Simulation summary

YAlS$_3$ (R$\bar{3}$c, #167) by DFT-PBEsol (remark: without LO-TO splitting) => top zone-centre optical mode 403 cm^-1
NaZnP (P4/nmm, #129), under uniaxial strain of +1.5% in the [001] direction by DFT-PBEsol => lowest Γ-point phonon frequency excluding acoustic modes (imaginary reported as negative) 109.9 cm^-1
Ge4Si (Imma), -1.5% biaxial strain in the (010) plane by DFT-PBE => ⟨σ$_∥$⟩ (tension positive) -2.458 GPa
ZnAl$_2$S$_2$Se$_2$ (Cmm2, #35) by SevenNet-0+D3(BJ) (machine-learned potential) => shear modulus (VRH average) 24.70 GPa, E$_{Hill}$ 63.71 GPa, ν$_{VRH}$ 0.290, speed of sound (longitudinal, polycrystalline) 4.742 km s⁻¹, polycrystalline shear wave velocity 2.580 km s⁻¹, Debye temperature (elastic) 306.6 K
BaB$_6$ (Pm$\bar{3}$m, #221), (111)-plane biaxial strain: +3% by DFT-PBEsol => a-axis length 4.312 Å, density 4.192 g cm⁻³, mean nearest-neighbour distance 1.962 Å, shortest B–neighbor distance in the first coordination shell 1.775 Å, largest B–ligand distance in the first coordination shell 1.806 Å, strain perpendicular to the (111) plane -1.421 %; vs measured: unstrained BaB6 (Pm-3m): density = 4.35 g/cm³ (theoretical density); unstrained BaB6 (cubic hexaboride, Pm-3m): a = 4.268 Å
O3-NaCrO$_2$ (R$\bar{3}$m, #166), under uniaxial strain of -3% in the [1$\bar{1}$00] direction by MACE-MPA-0+D3(BJ) (machine-learned potential) (remark: not the ground state) => energy difference ΔE with respect to the unstrained lattice 7.207 meV/atom, uniaxial tensile stress (negative in compression) -7.243 GPa
SnO, sheet by DFT-HSE06 => ionization potential 6.09 eV
Ca2MgPdCd (Imm2) by DFT-PBEsol => formation enthalpy -0.42 eV/atom
Au$_3$Cd (Pm$\bar{3}$m, #221) by DFT-PBEsol (remark: doubtful) => Fermi velocity averaged over the Fermi surface 10.99 10⁵ m/s
cuprite Cu$_2$O, shear strain of +4.5% between the [001] and [110] directions by DFT (LDA) => theoretical band gap 0.43 eV; vs measured: unstrained Cu2O (Pn-3m): band gap = 2.1 eV (direct)
In3BP4 (P-43m) by HSE06@PBE => theoretical band gap 1.09 eV
TiSnSi$_2$O$_8$ (Pm, #6) by DFT-PBEsol => avg. NN distance at the Ti site (6 neighbors) 1.943 Å
B$_2$NSb (P3m1, #156), under 2 GPa by DFT-PBEsol (remark: doubtful: the average over energy may be far from the value at the Fermi level itself, and can even change the other way) => DOS near E$_F$ (about ±0.4 eV) 0.265 states/eV per atom
Cs$_2$Cu$_2$TiSe$_4$ (P4$_2$/mcm, #132), under 2 GPa by DFT-PBEsol => atomic volume 25.0 Å^3/atom; vs measured: Cs2Cu2TiSe4 (P42/mcm) at ambient pressure: volume = 27.08 Å³/atom (153 K, diffraction)
In$_5$P$_2$As$_2$Sb (Imm2, #44) by DFT-PBE => a-axis length 4.373 Å, cell parameter along the b axis 21.92 Å, c lattice constant 6.164 Å, density 5.103 g cm⁻³, mean nearest-neighbour distance 2.638 Å, shortest P–neighbor distance in the first coordination shell 2.585 Å
Li$_2$MnAlF$_7$ (Imma, #74) by PBE+U => a-axis length 7.390 Å, cell parameter along the b axis 10.40 Å, c lattice constant 6.930 Å
Co$_3$NiSi$_4$ (R3, #146) by DFT-PBE => DOS near E$_F$ (about ±0.2 eV) 0.391 states/eV per atom
PbAl$_2$SnO$_6$ (Imm2, #44) by MACE-MPA-0+D3(BJ) (machine-learned potential) => formation enthalpy -2.28 eV/atom
TaNb$_2$AsO$_{10}$ (Pm, #6) by RPBE => m$_e$* 1.15 mₑ
ZrMo$_5$N$_6$ (C2/m, #12) by DFT-PBEsol => atomic volume 10.1 Å^3/atom
NbTiN2 (P4/mmm) by WC => DOS near E$_F$ (about ±0.2 eV) 0.440 states/eV per atom, Fermi velocity averaged over the Fermi surface 8.051 10⁵ m/s
Ga5Al3Te8 (P3m1) by PBE+D3(BJ) => density 5.008 g cm⁻³, mean nearest-neighbour distance 2.573 Å, a-axis length 4.072 Å, c lattice constant 33.48 Å, avg. NN distance at the Te site (3 neighbors) 2.679 Å
Mg2SnGeO6 (R3) by DFT-PBE => harmonic average of the effective mass of holes over crystal directions 2.097 mₑ, shear modulus (VRH average) 94.86 GPa, E$_{Hill}$ 239.2 GPa, elastic stiffness c11 303.5 GPa, elastic stiffness c12 113.4 GPa
CoNi3O4 (Cmmm), +1% uniaxial strain along [001] by AM05 => DOS near E$_F$ (about ±0.2 eV) 1.436 states/eV per atom, electron spin polarization in an energy window around E$_F$ -51.35 %, largest single-site spin moment (m$_{max}$) 2.467 μ_B
AlCu (P4/mmm), -2.25% uniaxial strain along [110] by DFT-PBEsol => lowest Γ-point phonon frequency excluding acoustic modes (imaginary reported as negative) 216.9 cm^-1
WMoSe$_3$Te, atomically thin sheet, in-plane uniaxial ε = +1.5%, ⊥ shortest lattice translation by RPBE (remark: doubtful) => electron affinity χ 3.93 eV
ThPt3 (Pm-3m) by AM05+SOC => DOS near E$_F$ (about ±0.2 eV) 0.658 states/eV per atom, Fermi velocity averaged over the Fermi surface 1.699 10⁵ m/s
SiC (P6$_3$/mmc, #194) by DFT-PBEsol => formation enthalpy 0.44 eV/atom; vs measured: SiC (phase not stated): formation enthalpy = -66.98 kJ/mol, or -0.3471 eV/atom (298 K)
AgI (Fm$\bar{3}$m, #225) by GW (G0W0@PBE) => theoretical band gap 1.60 eV; vs measured: AgI (wurtzite, P63mc): band gap = 2.8 eV (300 K)
SnGe$_3$Si$_2$Sb$_8$ (Pm, #6) by SCAN => DOS near E$_F$ (about ±0.4 eV) 0.286 states/eV per atom
Ge2WCrTe6, sheet, +1.2% biaxial strain in its plane by PW91 => DOS near E$_F$ (about ±0.2 eV) 0.775 states/eV per atom, electron spin polarization in an energy window around E$_F$ -10.18 %, largest single-site spin moment (m$_{max}$) 2.937 μ_B
Co (Fm-3m) by DFT-PBEsol => atomic volume 10.4 Å^3/atom; vs measured: volume = 11.17 Å³/atom (diffraction)